Computed values

Calculations on lutetium orthotantalate (P2/c) with r2SCAN with independent particles and HSE06's gap yield a reciprocal dispersive power of 43.0, a spread of the absorption onset energy E$_{onset}$ between polarisations of 0.11 eV, an independent-particle electronic dielectric constant of 4.14, a theoretical maximum solar cell efficiency for a film 500 nm thick of 0.0 % and a linear absorption coefficient at a wavelength of 589 nm of 0.00 per μm. In the lab, LuTaO4 (P2/c) shows an electronic permittivity of 4.18 (M'-type fergusonite, P2/a, ceramic, 300 K, infrared reflectivity fit).

Calculations on magnesium mercury zinc sulfide (Mg$_{2}$HgZnS$_{4}$) (I$\bar{4}$2m) with r2SCAN+rVV10 with independent particles and HSE06's gap yield a reciprocal dispersive power of 11.7, a spread of the absorption onset energy E$_{onset}$ between polarisations of 0.08 eV, an independent-particle electronic dielectric constant of 5.00, a theoretical maximum solar cell efficiency for a film 500 nm thick of 6.2 % and a linear absorption coefficient at a wavelength of 589 nm of 0.00 per μm.

With r2SCAN with independent particles and HSE06's gap, we obtain for β-Ge3N4 (P63/m) a reciprocal dispersive power of 35.3, a spread of the absorption onset energy E$_{onset}$ between polarisations of 0.62 eV, an independent-particle electronic dielectric constant of 4.34, a theoretical maximum solar cell efficiency for a film 500 nm thick of 0.0 % and a linear absorption coefficient at a wavelength of 589 nm of 0.00 per μm.

With r2SCAN with independent particles and HSE06's gap, we obtain for Ca6SnO8 (Fm-3m) a reciprocal dispersive power of 42.1, a spread of the absorption onset energy E$_{onset}$ between polarisations of 0.00 eV, an independent-particle electronic dielectric constant of 3.21, a theoretical maximum solar cell efficiency for a film 500 nm thick of 0.0 % and a linear absorption coefficient at a wavelength of 589 nm of 0.00 per μm.

With r2SCAN with independent particles and HSE06's gap, we obtain for Ta2O5 (Pmmn) a reciprocal dispersive power of 25.3, a spread of the absorption onset energy E$_{onset}$ between polarisations of 0.15 eV, an independent-particle electronic dielectric constant of 4.32, a theoretical maximum solar cell efficiency for a film 500 nm thick of 0.0 % and a linear absorption coefficient at a wavelength of 589 nm of 0.00 per μm. Measurements on Ta2O5 (phase not stated) find an electronic permittivity of 4.84 (refractive index squared).

With r2SCAN with independent particles and HSE06's gap, we obtain for La2Zr2O5S2 (I4/mmm) a reciprocal dispersive power of 22.8, a spread of the absorption onset energy E$_{onset}$ between polarisations of 0.56 eV, an independent-particle electronic dielectric constant of 4.83, a theoretical maximum solar cell efficiency for a film 500 nm thick of 0.3 % and a linear absorption coefficient at a wavelength of 589 nm of 0.00 per μm.

Calculations on scandium gallium oxide (ScGaO$_{3}$) (P6$_{3}$cm) with r2SCAN with independent particles and HSE06's gap yield a reciprocal dispersive power of 40.3, a spread of the absorption onset energy E$_{onset}$ between polarisations of 0.01 eV, an independent-particle electronic dielectric constant of 3.85, a theoretical maximum solar cell efficiency for a film 500 nm thick of 0.0 % and a linear absorption coefficient at a wavelength of 589 nm of 0.00 per μm.

With r2SCAN+U with independent particles and r2SCAN+U's gap, we obtain for gadolinium molybdate (C2/c) a reciprocal dispersive power of 16.3, a spread of the absorption onset energy E$_{onset}$ between polarisations of 0.03 eV, an independent-particle electronic dielectric constant of 4.93, a linear absorption coefficient at a wavelength of 589 nm of 0.00 per μm and a theoretical maximum solar cell efficiency for a film 50 nm thick of 0.1 %.

With r2SCAN+U with independent particles and r2SCAN+U's gap, we obtain for As1 Ni1 O3 (P1) a reciprocal dispersive power of 15.8, a spread of the absorption onset energy E$_{onset}$ between polarisations of 0.10 eV, an independent-particle electronic dielectric constant of 4.15, a linear absorption coefficient at a wavelength of 589 nm of 0.00 per μm and a theoretical maximum solar cell efficiency for a film 30 nm thick of 0.92 %.

With r2SCAN with independent particles and HSE06's gap, we obtain for YAgW2O8 (C2/m) a reciprocal dispersive power of 30.2, a spread of the absorption onset energy E$_{onset}$ between polarisations of 0.13 eV, an independent-particle electronic dielectric constant of 4.48, a theoretical maximum solar cell efficiency for a film 500 nm thick of 0.0 % and a linear absorption coefficient at a wavelength of 589 nm of 0.00 per μm.

Calculations on dizinc stannate (R$\bar{3}$) with r2SCAN with independent particles and HSE06's gap yield a reciprocal dispersive power of 21.3, a spread of the absorption onset energy E$_{onset}$ between polarisations of 0.13 eV and a theoretical maximum solar cell efficiency for a film 500 nm thick of 3.1 %.

With r2SCAN with independent particles and HSE06's gap, we obtain for zirconium tin oxide (ZrSnO$_{4}$) (P2/c) a reciprocal dispersive power of 39.6, a spread of the absorption onset energy E$_{onset}$ between polarisations of 0.18 eV, an independent-particle electronic dielectric constant of 4.02, a theoretical maximum solar cell efficiency for a film 500 nm thick of 0.0 % and a linear absorption coefficient at a wavelength of 589 nm of 0.00 per μm.

Calculations on rhombohedral perovskite lanthanum gallium oxide with r2SCAN with independent particles and HSE06's gap yield a reciprocal dispersive power of 42.6, a spread of the absorption onset energy E$_{onset}$ between polarisations of 0.18 eV, an independent-particle electronic dielectric constant of 4.27, a theoretical maximum solar cell efficiency for a film 500 nm thick of 0.0 % and a linear absorption coefficient at a wavelength of 589 nm of 0.00 per μm.

With r2SCAN with independent particles and HSE06's gap, we obtain for calcite-type AlBO3 (R-3c) a reciprocal dispersive power of 93.5, a spread of the absorption onset energy E$_{onset}$ between polarisations of 0.11 eV, an independent-particle electronic dielectric constant of 2.92, a theoretical maximum solar cell efficiency for a film 500 nm thick of 0.0 % and a linear absorption coefficient at a wavelength of 589 nm of 0.00 per μm.

Calculations on strontium diazide (Fddd) with r2SCAN with independent particles and HSE06's gap yield a reciprocal dispersive power of 24.8, a spread of the absorption onset energy E$_{onset}$ between polarisations of 0.24 eV, an independent-particle electronic dielectric constant of 3.47, a theoretical maximum solar cell efficiency for a film 500 nm thick of 0.0 % and a linear absorption coefficient at a wavelength of 589 nm of 0.00 per μm.

With an independent-particle absorption spectrum (r2SCAN+rVV10, shifted to G0W0's gap), we obtain for zinc beryllium selenide (ZnBe$_{2}$Se$_{3}$) (Cc) a reciprocal dispersive power of 25.7, a long-wavelength birefringence in the independent-particle approximation of 0.016, a spread of the absorption onset energy E$_{onset}$ between polarisations of 0.05 eV, a long-wavelength refractive index (IPA) of 2.33, an independent-particle electronic dielectric constant of 5.42 and a calculated absorption onset relative to the band gap of 0.62 eV.